First-principles data

[PBEsol] ZrSi2O6 in C222, on the lattice of GeSi2O6: theoretical min. direct gap = 4.628 eV
[HSE06@PBE] monoclinic Ga2BaAs2 in P2_1/c, -4.5% biaxial strain parallel to (010): theoretical min. direct gap = 1.844 eV
[PBE] monoclinic LuYLa2O6 in Pm, -0.8% biaxial strain parallel to (100): theoretical min. direct gap = 4.104 eV
[HSE06@PBE] cubic PbZrBa2O6 in Fm-3m, +1% biaxial strain parallel to (111): theoretical min. direct gap = 3.963 eV
[LDA] CuBS2 in I-42d, -1.2% biaxial strain in the (001) plane: theoretical min. direct gap = 1.754 eV [observed: unstrained CuBS2 (I-42d): band gap 3.61 eV (powder, UV-Vis diffuse reflectance)]
[HSE06@PBE] monoclinic ordered ZnS0.75Se0.25 in Pm: theoretical min. direct gap = 2.990 eV
[HSE06@PBE] triclinic Al2Ga3InP2As4 in P1: theoretical min. direct gap = 1.814 eV
[PBE] orthorhombic CuAgNa2O4 in Amm2: theoretical min. direct gap = 0.713 eV
[HSE06@PBE] monoclinic ordered In0.5Ga0.5N in Cm, +3% [100] uniaxial strain, lateral dimensions fixed: theoretical min. direct gap = 1.046 eV [observed: In0.5Ga0.5N (alloy, wurtzite, P63mc): band gap 1.75 eV (film, 295 K, optical absorption)]
[HSE06] orthorhombic TiZrSr2O6 in Pmm2: theoretical min. direct gap = 4.024 eV
[PBEsol] rhombohedral ordered MgS0.5Se0.5 in R-3m, +2.4% biaxial strain in (11-20), no Poisson relaxation: theoretical min. direct gap = 2.278 eV
[PBE] 21R-SiC in R3m, +1.5% [1-100] uniaxial strain, lateral dimensions fixed: theoretical min. direct gap = 2.906 eV [observed: unstrained SiC (cubic, F-43m): smallest direct gap 6.0 eV (300 K)]
[B3LYP] tetragonal HfMgO3 in P4mm, same cell size and shape as MgTiO3: theoretical min. direct gap = 4.552 eV
[HSE06] orthorhombic TiSi2O6 in C222, same cell size and shape as SnSi2O6: theoretical min. direct gap = 5.855 eV
[PW91] 2H delafossite GaCuO2: theoretical min. direct gap = 1.471 eV [observed: GaCuO2 (Pna21): optical gap 1.47 eV (at an unstated temperature, by diffuse reflectance, on a powder)]
[GW (G₀W₀@PBEsol)] orthorhombic ordered Sn0.5Si0.5O2 in Cmmm, +2% biaxial strain parallel to (001): theoretical min. direct gap = 3.789 eV
[PBE0@PBE] cubic BaH2 in Fm-3m: theoretical min. direct gap = 3.802 eV
[r²SCAN] rocksalt LaN (remark: doubtful: the k-points may have missed a band edge, or a crossing of bands): theoretical min. direct gap = 0.407 eV
[HSE03] orthorhombic Ti2CaBaO6 in Pmm2: theoretical min. direct gap = 3.474 eV
[PBE+D3] As2STe2, ultrathin sheet: theoretical min. direct gap = 0.789 eV
[RPBE] defect chalcopyrite Ga2CdTe4, +1.2% biaxial strain parallel to (001): theoretical min. direct gap = 1.366 eV
[PBE0] LaScB2O6 in R-3: theoretical min. direct gap = 7.500 eV
[PBEsol] monoclinic ordered Sc0.25In0.75N in Cm, +2.4% biaxial strain in (001), no Poisson relaxation: theoretical min. direct gap = 0.605 eV
[PBE0@PBE] tetragonal Hf2LaKO6 in P4/mmm: theoretical min. direct gap = 6.182 eV
[HSE06@PBE] GeSi5 in Imm2: theoretical min. direct gap = 1.643 eV
[HSE06@PBE] spinel Sn3N4 in Fd-3m: theoretical min. direct gap = 1.199 eV [observed: band gap 1.55 eV (γ, spinel)]
[PW91] corundum-type Rh2O3: theoretical min. direct gap = 0.831 eV [observed: Rh2O3 (III, Pbca): band gap 1.2 eV]
[PBE0@PBE] 2H-GaP, under uniaxial strain of +2.4% in the [11-20] direction: theoretical min. direct gap = 2.430 eV [observed: GaP (P63mc): band gap 2.19 eV (nanostructure, film, 10 K, photoluminescence excitation)]
[SCAN] wurtzite ZnO, +5.4% [1-100]/[0001] shear strain: theoretical min. direct gap = 1.043 eV [observed: unstrained ZnO (wurtzite, P63mc): band gap 3.37 eV (bulk)]
[PBE+D4] trigonal Al2InSb2As in P3m1, same cell size and shape as GaAl2Sb2As: theoretical min. direct gap = 0.596 eV
[HSE06+D3(BJ)] Cd6S5Se in P-4m2: theoretical min. direct gap = 2.001 eV
[r2SCAN+D3(BJ)] ε-InSe in P-6m2: theoretical min. direct gap = 0.735 eV [observed: band gap 1.31 eV (4 K, near-band-edge photoluminescence peak)]